DFT results

* ordered Sn0.3Ge0.3Si0.4 (Imm2), +0.75% uniaxial strain along [010]: SevenNet-0 (machine-learned potential) volume 25 Å³ per atom
* In3P2As (P3m1), +2% biaxial strain in the (0001) plane: GFN1-xTB (tight binding) volume 28 Å³ per atom
* CrNbS4 (P-6m2), +1.2% biaxial strain in the (0001) plane: r2SCAN+rVV10 (remark: doubtful) volume 18 Å³ per atom
* Ag2PbO2 (C2/c), -4.5% biaxial strain in the (001) plane: CHGNet 0.3.0 (machine-learned potential) volume 18 Å³ per atom [measured: unstrained Ag2PbO2 (C2/c): volume 17.30 Å³/atom (diffraction)]
* Ti3Co3Ge2Si (P-6), -1% biaxial strain in the (0001) plane: PBEsol volume 13 Å³ per atom
* K2CrO3 (Cmce): PBE+U volume 18 Å³ per atom
* TiS3 (P21/m): GFN1-xTB (tight binding) (remark: doubtful) volume 16 Å³ per atom [measured: volume 18.12 Å³/atom (293 K, diffraction)]
* BiSbSeTe2 (Cm), -1% biaxial strain in the (001) plane: PET-MAD-S 1.6+D3(BJ) (machine-learned potential) volume 31 Å³ per atom
* MnFeCo2Ni4 (Pmm2), +0.5% uniaxial strain along [001]: PBEsol volume 11 Å³ per atom
* Co3NiSi8 (R-3m), +2% biaxial strain in the (10-10) plane: PBE volume 13 Å³ per atom
* Li2BiPF12 (P-1): r²SCAN volume 12 Å³ per atom
* Li2Ga (P-62m): rev-vdW-DF2 volume 16 Å³ per atom [measured: Li2Ga (Cmcm): volume 15.83 Å³/atom (diffraction)]
* Nb3RuN4 (P3m1), -0.75% biaxial strain in the (0001) plane: MACE-MPA-0 (machine-learned potential) (remark: doubtful: it relaxed to a cell whose proportions differ from the given one's by over 8%) volume 11 Å³ per atom
* NbOS (Cmmm): PBE volume 16 Å³ per atom
* Pb4GeSeTe4 (R3m), -1.6% biaxial strain in the (0001) plane: PBEsol volume 30 Å³ per atom
* MgMnSeTe (Pm): PBEsol volume 22 Å³ per atom
* TiAs (Fm-3m): MACE-MPA-0 (machine-learned potential) volume 17 Å³ per atom
* Ta4AsBr (P4mm): vdW-DF-cx volume 19 Å³ per atom
* Cd3Mg4O7 (Imm2): SevenNet-0 (machine-learned potential) volume 14 Å³ per atom
* Ni4AlAs3 (P-6m2), -0.5% uniaxial strain along [0001]: PBEsol volume 14 Å³ per atom
* CuInO2 (Cmc21), at 2.5 GPa: PBEsol volume 13 Å³ per atom [measured: CuInO2 (R-3m) at ambient pressure: volume 13.60 Å³/atom (diffraction)]
* Cd2ZnS2Se (Imm2), +1% uniaxial strain along [100]: PBEsol volume 24 Å³ per atom
* NaScZn4As4 (P2/m): LDA volume 19 Å³ per atom
* Pd4Au3Ag2In3 (P-3m1), at 6 GPa: r²SCAN volume 17 Å³ per atom